Simulation summary

a search for surface states (r2SCAN+rVV10) run on AgMgBeAlTe4 [No. 7], face: (1 0 0) (remark: may differ on a face or cut of like energy) finished: calculated surface bandgap Eg = 2.23 eV
r2SCAN+U run on Ag8Mn7PoF48 [P1] finished: crystallographic density Dx = 4.68 g/cm^3, energy above the convex hull of competing phases = 11 meV/atom
HSE06 run on NiAs2O6 [P-31m] finished: calculated smallest direct band-gap energy Eg,dir = 5.23 eV, crystallographic density Dx = 5.78 g/cm^3, energy above the convex hull of competing phases = -44 meV/atom
HSE06 run on SrIn2Se2 (strontium indium selenide) [No. 166] finished: calculated smallest direct band-gap energy Eg,dir = 1.17 eV, calculated band gap in the presence of spin-orbit coupling = 1.00 eV
r2SCAN run on La2ThTa2N6 (lanthanum thorium tantalum nitride) [No. 139] finished: γ (most stable face and termination) = 1.21 J/m2
r2SCAN run on Sc4TaC4 (scandium tantalum carbide) [No. 12], (31-2) facet finished: surface energy per unit area = 1.37 J/m2
r2SCAN+rVV10 run on ordered In0.5Al0.5Sb [No. 26], (110) facet finished: surface energy per unit area = 0.56 J/m2
r2SCAN run on Li3La4CuO4Te4 [No. 111] finished: shear modulus of elasticity = 36 GPa, modulus of elasticity in tension = 90 GPa
PBEsol ΔSCF, scaled to measurement run on Rb2GdScO4 (rubidium gadolinium scandium oxide) [No. 13] finished: estimated energy of the first Ce³⁺ 4f–5d absorption band = 2.16 eV
r2SCANh run on LiZn5Ta5O17(SO4) [No. 9] finished: magnetic moment = 0.00 μB/atom
r2SCAN run on BaMg3Sb3 (barium magnesium antimonide) [No. 194], (11-22) facet finished: surface energy per unit area = 0.34 J/m2
r2SCAN run on NaLa4Pd15H (sodium lanthanum palladium hydride) [No. 160], no spin finished: crystallographic density Dx = 9.95 g/cm^3, crystal binding energy relative to isolated atoms = 4.50 eV atom⁻¹, DOS at EF = 0.272 per eV per atom